Simulation summary

## CuRbTe₃(001) surface (C2/c), 3.8 Å film
r2SCAN results
calculated direct gap Eg,dir: 1.164 eV

## AlGaHgTe₄ (I-4)
HSE06 results
calculated widest DOS gap near the Fermi level EF: 1.888 eV
calculated HOMO-LUMO gap: 1.888 eV

## La2GaAl7 (P4mm), neutral Al vacancy (site 3 of 5), 30-atom cell
MS-PBEl results
remark: doubtful: the average over energy may be far from the value at the Fermi level itself, and can even change the other way
density of states within about 0.4 eV of the Fermi energy: 0.434 states/eV per atom

## PdIr₂Si₂(100) surface (P4/mbm), 14.0 Å film
r2SCAN+SOC results
calculated bandgap: 0.00 eV

## Ga7AlAs7Sb (R3m), neutral Sb-on-As antisite (site 3 of 7), 48-atom cell
M06-SX results
calculated widest DOS gap near the Fermi level EF: 0.667 eV
calculated HOMO-LUMO gap: 0.667 eV

## SrMgAu (Pnma), (010) surface, 4.5 Å film
HSE06 results
calculated bandgap: 0.00 eV

## Cu₂YSi₂, (100) film, about 8 Å thick, with Au for the outermost Cu
LDA results
density of states within about 0.2 eV of the Fermi energy: 0.464 states/eV per atom

## RhNb(101) surface (P4/mmm), 6.8 Å film
r2SCAN+D3(BJ) results
surface energy σ: 2.92 J/m^2

## Sn₃VSe₈ (P-3m1)
BEEF-vdW results
density of states within about 0.4 eV of the Fermi energy: 0.613 states/eV per atom
spin polarization ratio near the Fermi energy: 39.58 %
maximum atom-resolved spin moment: 1.275 μB

## ordered W₀.₄Mo₀.₆(110) surface (I4/mmm), 4.4 Å film
r2SCAN results
density of states within about 0.2 eV of the Fermi energy: 0.915 states/eV per atom

## Co₃Ru₂(100) surface (C2/m), 10.9 Å film
mBEEF results
vacuum work function: 4.80 eV

## ordered AlP₀.₆As₀.₄ (C2)
PBEsol results
lowest optical-branch frequency at the BZ center (negative for an imaginary mode): 122.5 cm-1

## ZrSe₂ (zirconium(IV) selenide) (P-6m2), sheet, 1 layer
LDA results
calculated bandgap: 0.68 eV
experimental value: ZrSe2 (P-3m1): band gap = 1.1 eV (film, doped, 1 layer, 300 K, ARPES)

## TaTe3 (P21/m), neutral Ta vacancy (site 1 of 2), 32-atom cell
rVV10 results
calculated HOMO-LUMO gap: 0.000 eV

## Rh₅W(010) surface (Amm2), 8.2 Å film
r2SCAN+SOC results
density of states within about 0.2 eV of the Fermi energy: 1.225 states/eV per atom

## ordered Ga₀.₈₇₅Al₀.₁₂₅Te₀.₅Se₀.₅ (P3m1), point defect Pb_Ga (site 5 of 7), 1 in 21
r2SCAN+D3(BJ) results
remark: doubtful
cell spin magnetic moment: 0.250 μB
maximum atom-resolved spin moment: 0.041 μB

## FeMn₃Sc₂ (P6₃/mmc), point defect Mg_Sc, 1 in 12
PBEsol+DMFT results
largest long-lived d-shell local moment in the paramagnetic state: 0.595 μB
maximum equal-time d-shell moment: 2.133 μB

## AuInSn2 (R3m), (11-20) surface, 4.3 Å film
r2SCAN results
vacuum work function: 4.32 eV

## Ni₃CoMn₄ (Fmm2)
PBEsol results
remark: not the ground state; doubtful
density of states within about 0.4 eV of the Fermi energy: 1.421 states/eV per atom
ΔE_mix vs. Pmma MnCo and Pmma MnNi: 7.903 meV per atom

## VTi₅N₃ (Cmmm), point defect C_N (site 4 of 4), 1 in 12
HSE06 results
density of states within about 0.4 eV of the Fermi energy: 0.373 states/eV per atom

## A-type yttrium sesquioxide (P-3m1)
HSE06 results
calculated widest DOS gap near the Fermi level EF: 5.787 eV
calculated HOMO-LUMO gap: 5.787 eV
experimental value: Y2O3 (Ia-3): band gap = 5.6 eV (approximate)

## H₂MnPCO₆ (C2/m), point defect As_P, 1 in 4
HSE06 results
substitutional energy: 3.95 eV

## Sc₄C₂SbTe (P-6m2)
TM results
density of states within about 0.2 eV of the Fermi energy: 0.298 states/eV per atom

## cubic strontium ferrate(IV), point defect Nb_Sr, 1 in 8
PBEsol results
remark: doubtful
substitutional energy: 0.88 eV